First-principles data

DFT (LDA) run on cadmium chloride CdCl2 in #58 finished: atomic volume = 23 Å³ per atom [experiment: CdCl2 (R-3m): volume = 24.94 Å³/atom (diffraction)]
MACE-MPA-0 (machine-learned potential) run on strontium copper oxide SrCu2O3 in #59 finished: atomic volume = 14 Å³ per atom